DFT results

r2SCAN+D3(BJ)-ATM run on NbVO4 (P21, #4) finished: largest local magnetic moment (spin contribution) = 1.486 μ_B
GW (G₀W₀@PBEsol) run on Al3PAs2 (P3m1, #156) finished: calculated direct band gap = 2.975 eV
DFT-PBE run on BiZnHgBr (P3m1, #156) finished: E_form = -0.17 eV/atom
DFT-r2SCAN run on wurtzite ZnTe (P63mc, #186) finished: average volume per atom = 28.6 A^3/atom [expt.: volume = 27.59 Å³/atom (diffraction)]
rev-vdW-DF2 run on MnPS3 (C2/m, #12), ε_biax = -1.5% in the (001) plane finished: average volume per atom = 19.5 A^3/atom
DFT (LDA) run on TiSi3C4 (P3m1, #156), -4.5% [11-20] uniaxial strain, lateral dimensions fixed finished: average electron effective mass = 0.46 mₑ
rVV10 run on VMo2WSe8 (P-6m2, #187), under biaxial strain of +1.5% in the (0001) plane, other dimensions fixed finished: net magnetic moment μ = 0.07 μB per atom
r2SCAN+D3(BJ) run on Al3InO6 (R-3, #148), at the lattice parameters of GaAl3O6 finished: average ε_∞ = 3.171, direction-averaged n(0) = 1.781, birefringence (n_e − n_o) = -0.074
DFT (LDA) run on MoReS2Te2 (P3m1, #156), ε_biax = -1% in the (0001) plane finished: density of states N(E) averaged over approximately E_F ± 0.2 eV = 0.401 states/eV per atom
DFT-PBEsol run on kesterite ZnAg2SiSe4 finished: calculated direct band gap = 0.780 eV
DFT (LDA) run on HfZrSO (P3m1) finished: average volume per atom = 14.0 A^3/atom
DFT-PBEsol run on AlGa3 (I4/mmm, #139), at 4 GPa finished: calculated energy gap = 0.00 eV
PBEsol+D3(BJ) run on CdZnSeTe (P3m1, #156) (remark: doubtful) finished: average ε_∞ = 8.501, direction-averaged n(0) = 2.916
r2SCAN+D3(BJ) run on W2NbTaSe8 (Pmm2, #25), ε_biax = -1.2% in the (010) plane finished: average volume per atom = 20.9 A^3/atom
rev-vdW-DF2 run on diamond-cubic Ge (Fd-3m) finished: Vickers hardness H_V from an empirical formula = 6.160 GPa, v_L (polycrystal) = 4.766 km s⁻¹, polycrystalline transverse sound velocity = 2.846 km s⁻¹, Debye temperature derived from elastic moduli = 325.3 K [expt.: microindentation hardness = 800 kgf/mm² (single crystal), longitudinal speed of sound = 5400 m/s (low frequency), transverse speed of sound = 3.26 km/s, Debye temperature = 360 K (diamond type)]
DFT-PBEsol run on MoW (Ama2, #40) (remark: doubtful: it includes the strain energy of another functional's geometry) finished: E_form = 0.09 eV/atom
PBE+D3 run on Ga3In2As5 (C2, #5), -1.2% [100] uniaxial strain finished: average volume per atom = 25.7 A^3/atom
rSCAN run on MgCd2ZnTe4 (P3m1) finished: hole conductivity effective mass (directional harmonic mean) = 0.301 mₑ
DFT-r2SCAN run on TiGeSiO6 (P2, #3), -3.6% [001] uniaxial strain finished: calculated energy gap = 4.73 eV
rev-vdW-DF2 run on W2SeTe3, 2D sheet (remark: without LO-TO splitting) finished: highest-frequency Γ mode without LO–TO splitting = 258 1/cm
WC run on Ti2TaBa3O9 (Cmmm, #65) (remark: doubtful: it includes the strain energy of another functional's geometry) finished: E_form = -3.31 eV/atom
DFT-PBEsol run on Sn2NiCu4Ag (Amm2, #38), ε_biax = +1% in the (100) plane finished: lattice parameter along the a axis = 4.308 Å, b lattice parameter = 5.572 Å, c-axis length = 9.644 Å, crystal density = 9.442 g cm⁻³, average nearest-neighbour interatomic distance = 2.628 Å, distance from nickel to the closest atom in its first coordination shell = 2.640 Å
PET-OMAD-S (machine-learned potential) run on Ga3InPAs3 (Pmm2, #25), -3% [010] uniaxial strain finished: ΔE vs. the undeformed cell = 6.418 meV per atom, uniaxial stress σ (positive in tension) = -3.019 GPa
SevenNet-l3i5+D3(BJ) (machine-learned potential) run on gamma-Ge3N4 (Fd-3m) finished: total-energy difference E − E_P63/m = 60.67 meV per atom
DFT-r2SCAN run on Ru7Nb5AlTi (Amm2, #38) finished: average volume per atom = 15.3 A^3/atom
SCAN run on TiZr3N4 (Pm-3m, #221) finished: density of states N(E) averaged over approximately E_F ± 0.2 eV = 0.375 states/eV per atom
DFT-PBEsol run on Cd4CuAs3 (P-6m2, #187), at 1 GPa finished: lattice parameter along the a axis = 4.713 Å, c-axis length = 8.725 Å, crystal density = 7.301 g cm⁻³, average nearest-neighbour interatomic distance = 2.725 Å
GLLB-SC run on Zn2Cd4SeTe5 (Pmm2) finished: hole conductivity effective mass (directional harmonic mean) = 0.208 mₑ
DFT-PBEsol run on Cd2BaS3 (Cmmm, #65), at 2 GPa finished: maximum distance from Ba to its first-shell neighbors = 3.258 Å, change in cell volume = -5.317 %
PBE+D3(BJ) run on In2BSb3 (Imm2, #44), +2.4% [001] uniaxial strain finished: density of states N(E) averaged over approximately E_F ± 0.2 eV = 0.089 states/eV per atom, ΔE vs. the undeformed cell = 3.035 meV per atom, uniaxial stress σ (positive in tension) = 1.386 GPa
DFT-r2SCAN run on InAlO3 (P63/mmc, #194) finished: average electron effective mass = 0.29 mₑ
PET-MAD-S 1.6 (machine-learned potential) run on AlCuRu (F-43m, #216), ε_biax = -1.5% in the (111) plane (remark: without LO-TO splitting) finished: highest-frequency Γ mode without LO–TO splitting = 293 1/cm